[rev-vdW-DF2] NbSe5 (space group C2/m), (40-1) surface: surface energy γ = 0.34 J/m2
[HSEsol] Cs7SrPd4I24 (space group Fmm2): formation energy from the elements = -0.94 eV/atom
[r2SCAN] Sr3Pd2Zn2P4 (space group P-3m1): mass density = 5.16 g/cm3, decomposition energy ΔEd (compound minus competing phases) = 1 meV per atom, crystal binding energy relative to isolated atoms = 3.72 eV/atom, density of states at the Fermi energy = 0.22 per eV per atom
[HSE06] Gd12Nb3SbO28 (space group C2/m): calculated band gap with SOC = 4.31 eV
[r2SCAN] ScFeCo2(10-14) slab (space group R-3m): surface energy γ = 2.25 J/m2
[rev-vdW-DF2] Nb2Se (space group P4/nmm): mean atomic volume = 18.9 Å3/atom [expt.: Nb2Se (C2/m): volume = 18.51 Å³/atom (diffraction)]
[r2SCAN] SrMg5Al2(110) slab (space group Immm): surface energy γ = 0.81 J/m2
[r2SCAN] GdBrF2 (space group P2_1/m): mean atomic volume = 17.8 Å3/atom
[r2SCAN] BaMnCuAs2 (space group I-4m2): net magnetization = 0.80 Bohr magnetons per atom
[r2SCAN] gray antimony (Sb): formation energy from the elements = 0.00 eV/atom [expt.: Sb (amorphous, IV, explosive): formation enthalpy = 2.54 kcal/mol (298 K, relative to crystalline Sb III)]
[PBEsol] Sc6Bi5Te (space group C2/m), (10-1) surface: surface energy γ = 0.52 J/m2
[r2SCAN] Gd3Ni6Si2 (space group Im-3m): formation energy from the elements = -0.58 eV/atom
[r2SCAN+rVV10] AgZn2O(BO3) (space group P1): calculated minimum direct band gap = 1.75 eV
[r2SCAN] La2MoO6(114) slab (space group I4_1/acd): surface energy γ = 0.70 J/m2
[a hydrogen-like model (on r2SCAN's band mass)] Be2Sn2AsP3 (space group C2), Ga-on-Sn substitution (remark: a hydrogen-like estimate): acceptor level position above Ev = 0.03 eV, distance of the deepest charge transition level from the closer band edge = 0.03 eV
[r2SCAN] PrZn8Ti7F48 (space group R-3): B0 = 20 GPa
[r2SCAN+U] Ni3O(OH)4 (space group C2/m): formation energy from the elements = -1.12 eV/atom
[r2SCANh] Sr16SnGe15O48 (space group Fm-3m): mean atomic volume = 11.0 Å3/atom
[r2SCAN] Sc4Se3S (space group P-3m1): net magnetization = 0.00 Bohr magnetons per atom
[HSE06] rock-salt BaS (space group Fm-3m): net magnetization = 0.00 Bohr magnetons per atom
[G0W0 with spin-orbit coupling] PbZrO3 (space group Amm2): calculated VBM–CBM gap = 3.72 eV
[r2SCANh] InAl15Si8Se8 (space group C2): calculated band gap with SOC = 1.90 eV, mass density = 3.02 g/cm3, decomposition energy ΔEd (compound minus competing phases) = 76 meV per atom
[HSEsol] FeBe8Ge3Si4P16 (space group I-4) (remark: the magnetic order is undecided): largest local moment = 3.48 μ_B, magnetization = 0.09 T, ferromagnetic stabilization energy relative to the lowest competing magnetic order = 23 meV per magnetic atom
[r2SCAN] Ni2Ga (space group P63/mmc), (11-23) surface, no spin: surface energy γ = 2.02 J/m2